{"formula": "SrAuAs", "sg": "P63/mmc", "case": "-1.5% biaxial strain in the (10-10) plane", "xc": "PBE", "volume per atom [Å³ per atom]": 24.9}
{"formula": "intermetallic TaW₂Mo", "sg": "No. 10", "case": "+2.25% biaxial strain parallel to (001)", "xc": "EAM (force field)", "volume per atom [Å³ per atom]": 16.7}
{"formula": "L10 CoPt", "case": "(110)-layered antiferromagnetic order", "xc": "PBEsol", "volume per atom [Å³ per atom]": 12.5, "experiment": "CoPt (P4/mmm): volume 13.34 Å³/atom (diffraction)"}
{"formula": "HORb", "sg": "No. 11", "case": "+0.75% biaxial strain parallel to (010)", "xc": "PET-OMAD-S (machine-learned potential)", "volume per atom [Å³ per atom]": 16.7}
{"formula": "O₆Si₂Sn", "sg": "No. 5", "case": "-2.4% biaxial strain parallel to (100)", "xc": "revPBE+D3(BJ)", "volume per atom [Å³ per atom]": 13.1}
{"formula": "intermetallic SrAl₄", "sg": "No. 139", "xc": "RPBE", "volume per atom [Å³ per atom]": 22.7}
{"formula": "LaO₈Si₂Ta", "sg": "No. 119", "xc": "SevenNet-0+D3(BJ) (machine-learned potential)", "volume per atom [Å³ per atom]": 11.9}
{"formula": "zirconium vanadium nitride (ZrVN₂)", "sg": "No. 166", "xc": "PET-OMat-S (machine-learned potential)", "volume per atom [Å³ per atom]": 10.5}
{"formula": "intermetallic AgAl", "sg": "No. 123", "xc": "PBEsol", "volume per atom [Å³ per atom]": 16.1, "experiment": "AgAl (R-3m): volume 17.18 Å³/atom (diffraction)"}
{"formula": "thorium platinum silicide (ThPt₂Si₂)", "sg": "No. 139", "xc": "r2SCAN", "volume per atom [Å³ per atom]": 18.0}
{"formula": "Zn4Se3Te", "sg": "Cm", "case": "+2% uniaxial strain along [010]", "xc": "PET-OMAD-S (machine-learned potential)", "volume per atom [Å³ per atom]": 23.9}
{"formula": "lanthanum aluminum oxide (LaAlO₃)", "sg": "No. 156", "xc": "PBE", "volume per atom [Å³ per atom]": 13.8, "experiment": "LaAlO3 (Pm-3m): volume 11.11 Å³/atom (diffraction)"}
{"formula": "indium gallium antimonide (In₃Ga₂Sb₅)", "sg": "No. 160", "xc": "MACE-MPA-0 (machine-learned potential)", "volume per atom [Å³ per atom]": 33.6}
{"formula": "L11 PtCu", "sg": "R-3m", "case": "-1% biaxial strain in the (0001) plane", "xc": "PBEsol", "volume per atom [Å³ per atom]": 13.3}
{"formula": "Ga6AlAs6Sb", "sg": "Cm", "case": "at 2 GPa", "xc": "LDA", "volume per atom [Å³ per atom]": 22.7}
{"formula": "indium aluminum oxide (In₃AlO₆)", "sg": "No. 146", "xc": "SevenNet-0 (machine-learned potential)", "volume per atom [Å³ per atom]": 12.0}
{"formula": "Al₅In₃N₂P₂Sb₄", "sg": "No. 8", "xc": "PBE", "volume per atom [Å³ per atom]": 23.8}
{"formula": "C₂PbSi", "sg": "No. 115", "xc": "optB88-vdW", "volume per atom [Å³ per atom]": 14.1}
{"formula": "HfO₈Si₂Zr", "sg": "No. 119", "case": "uniaxially strained by -0.8% along [100]", "xc": "PET-OMat-S (machine-learned potential)", "volume per atom [Å³ per atom]": 11.0}
{"formula": "TlScS2", "sg": "P63/mmc", "xc": "PBEsol", "volume per atom [Å³ per atom]": 22.2}
{"formula": "rock-salt NNb", "xc": "PBE", "volume per atom [Å³ per atom]": 10.8, "experiment": "volume 10.57 Å³/atom (diffraction)"}
{"formula": "AlAs₂Ga₂Sb", "sg": "No. 44", "xc": "PET-OMat-S (machine-learned potential)", "volume per atom [Å³ per atom]": 25.8}
{"formula": "iron oxide (FeO)", "sg": "No. 119", "case": "P = 4.5 GPa", "xc": "LDA", "remark": "doubtful", "volume per atom [Å³ per atom]": 9.8, "experiment": "FeO (R-3m) at ambient pressure: volume 10.05 Å³/atom (10 K, diffraction)"}
{"formula": "sodium bismuth sulfide (NaBiS₂)", "sg": "No. 141", "case": "+1% biaxial strain parallel to (001)", "xc": "PBEsol", "volume per atom [Å³ per atom]": 23.3}